Calculated properties

With GFN1-xTB (tight binding), we obtain for YGa3N4 in No. 215 a bulk modulus of 82 GPa. Calculations on AgSbTeSe in No. 160 with PET-OMAD-S (machine-learned potential) yield a bulk modulus of 61 GPa. With PET-OMat-S (machine-learned potential), we obtain for Sn2CuAgNi4 in No. 166 a bulk modulus of 140 GPa. Calculations on AlNaSSe in No. 160 with PET-MAD-S 1.6 (machine-learned potential) yield a bulk modulus of 31 GPa. Calculations on platinum with PET-OMAD-S (machine-learned potential) yield a bulk modulus of 264 GPa. Measurements on Pt (Fm-3m) find a bulk modulus of 276 GPa (fcc). With EAM (force field), we obtain for hcp Ag in P63/mmc (started as hcp) a bulk modulus of 103 GPa. As measured, Ag (Fm-3m) has a bulk modulus of 100.7 GPa (298 K, isothermal). Calculations on rock-salt scandium nitride in No. 225 with PBE+SOC yield a bulk modulus of 200 GPa. In the lab, ScN (Fm-3m) shows a bulk modulus of 221 GPa (powder, synchrotron XRD in a diamond anvil cell to 53.9 GPa). With PET-MAD-S 1.6 (machine-learned potential), we obtain for GaAlNAs in Pmm2 (on the lattice of GaAlNP) a bulk modulus of 145 GPa. With MACE-MPA-0 (machine-learned potential), we obtain for CoRh in No. 187 a bulk modulus of 226 GPa. With LDA, we obtain for cristobalite-type aluminum phosphate in No. 82 a bulk modulus of 18 GPa. Experimentally, AlPO4 (berlinite, P3121) has a bulk modulus of 29.3 GPa (298 K, adiabatic, constant electric field). With GGA-PBEsol, we obtain for ZrSnO3 in No. 221 a bulk modulus of 170 GPa. Calculations on ordered ZnGa0.5Al1.5O4 in No. 166 with SevenNet-0 (machine-learned potential) yield a bulk modulus of 182 GPa.